{"compound": "ordered PdGe0.25Si0.75", "space_group": "#6", "method": "GGA-PBEsol", "mean atomic volume [Å^3/atom]": 15}
{"compound": "NiSi2", "space_group": "Fm-3m", "system": "-2.4% uniaxial strain along [001]", "expt.": "unstrained NiSi2 (Fm-3m): volume 13.17 Å³/atom (diffraction)", "method": "GGA-PBEsol", "mean atomic volume [Å^3/atom]": 13}
{"compound": "sodium tantalum oxide", "space_group": "#38", "expt.": "NaTaO3 (Pnma): volume 11.74 Å³/atom (diffraction)", "method": "r²SCAN", "mean atomic volume [Å^3/atom]": 12}
{"compound": "V2Mo2Ge3Si5", "space_group": "Amm2", "method": "r²SCAN", "mean atomic volume [Å^3/atom]": 14}
{"compound": "Si2CGe", "space_group": "#122", "method": "PET-OMat-S (machine-learned potential)", "mean atomic volume [Å^3/atom]": 15}
{"compound": "4H-carborundum", "system": "initialized in form 1 of P63mc", "expt.": "SiC (R3m): volume 10.34 Å³/atom (diffraction)", "method": "GGA-PBEsol", "mean atomic volume [Å^3/atom]": 10}
{"compound": "B2 cobalt monosilicide", "method": "SevenNet-0 (machine-learned potential)", "mean atomic volume [Å^3/atom]": 11}
{"compound": "ordered HgS0.5Se0.5", "space_group": "#123", "method": "SevenNet-0 (machine-learned potential)", "mean atomic volume [Å^3/atom]": 23}
{"compound": "WMoSTe3", "space_group": "#156", "system": "(0001) in-plane biaxial strain of -1%", "method": "rev-vdW-DF2", "mean atomic volume [Å^3/atom]": 23}
{"compound": "CaAgGe", "space_group": "#189", "method": "PET-OMAD-S (machine-learned potential)", "mean atomic volume [Å^3/atom]": 21}
{"compound": "B2 MgAg", "space_group": "#221", "expt.": "volume 18.16 Å³/atom (diffraction)", "method": "r²SCAN", "mean atomic volume [Å^3/atom]": 18}
{"compound": "NiCu2Be", "space_group": "#123", "method": "MACE-MPA-0 (machine-learned potential)", "mean atomic volume [Å^3/atom]": 11}
{"compound": "fluorite-type lanthanum dihydride", "expt.": "volume 15.09 Å³/atom (diffraction)", "method": "PBE+D3(BJ)", "mean atomic volume [Å^3/atom]": 15}
{"compound": "ordered GaP0.5As0.5", "space_group": "#156", "system": "1.5 GPa", "method": "GGA-PBE", "mean atomic volume [Å^3/atom]": 22}
{"compound": "Ba2VCrO6", "space_group": "#123", "method": "GGA-PBEsol", "mean atomic volume [Å^3/atom]": 12}
{"compound": "InGa3Al2N6", "space_group": "#8", "system": "[010] axis strained uniaxially by -1%", "method": "r²SCAN", "mean atomic volume [Å^3/atom]": 12}
{"compound": "nickel", "space_group": "#63", "expt.": "Ni (Fm-3m): volume 10.94 Å³/atom (293 K, diffraction)", "method": "PET-OMat-S (machine-learned potential)", "mean atomic volume [Å^3/atom]": 11}
{"compound": "TiTa6", "space_group": "#148", "system": "(0001) in-plane biaxial strain of +0.75%", "method": "EAM (force field)", "mean atomic volume [Å^3/atom]": 18}
{"compound": "Ca2OsH6", "space_group": "Fm-3m", "method": "MACE-MPA-0 (machine-learned potential)", "mean atomic volume [Å^3/atom]": 11}
{"compound": "CdCTe2", "space_group": "#160", "method": "LDA", "mean atomic volume [Å^3/atom]": 23}
{"compound": "CaFCl", "space_group": "P63/mmc", "system": "+2% biaxial strain in the (11-20) plane", "expt.": "unstrained CaFCl (P4/nmm): volume 17.23 Å³/atom (diffraction)", "method": "r²SCAN", "mean atomic volume [Å^3/atom]": 18}
{"compound": "InBN2", "space_group": "P-4m2", "method": "PBE+D3(BJ)", "mean atomic volume [Å^3/atom]": 10}
{"compound": "ordered Mg0.25Zn0.75S", "space_group": "#38", "method": "PBE+D3(BJ)", "mean atomic volume [Å^3/atom]": 20}
{"compound": "Ba2TiVO6", "space_group": "#123", "system": "[001] axis strained uniaxially by +3%", "method": "SevenNet-0 (machine-learned potential)", "mean atomic volume [Å^3/atom]": 13}
{"compound": "In7P4As3", "space_group": "#8", "system": "(001) in-plane biaxial strain of +1.2%", "method": "GGA-PBEsol", "mean atomic volume [Å^3/atom]": 27}
{"compound": "WTi4C5", "space_group": "#166", "method": "GGA-PBEsol", "mean atomic volume [Å^3/atom]": 10}
{"compound": "monoclinic caustic soda", "space_group": "#11", "expt.": "volume 10.98 Å³/atom (diffraction)", "method": "PET-MAD-S 1.6 (machine-learned potential)", "mean atomic volume [Å^3/atom]": 10}
{"compound": "ordered Ge0.8Si0.2", "space_group": "#119", "method": "r²SCAN", "mean atomic volume [Å^3/atom]": 22}
{"compound": "ZrWSiN", "space_group": "#160", "system": "5 GPa", "method": "LDA", "mean atomic volume [Å^3/atom]": 13}
{"compound": "Ag2Cu3InSn2", "space_group": "#6", "system": "(100) in-plane biaxial strain of +2%", "method": "PET-OMAD-S (machine-learned potential)", "mean atomic volume [Å^3/atom]": 18}
{"compound": "CsScCl4", "space_group": "#137", "system": "(001) in-plane biaxial strain of -2%", "method": "GGA-PBEsol", "mean atomic volume [Å^3/atom]": 36}
{"compound": "trilithium tantalate", "space_group": "#31", "expt.": "Li3TaO4 (C2/c): volume 9.43 Å³/atom (293 K, diffraction)", "method": "MACE-MPA-0 (machine-learned potential)", "mean atomic volume [Å^3/atom]": 12}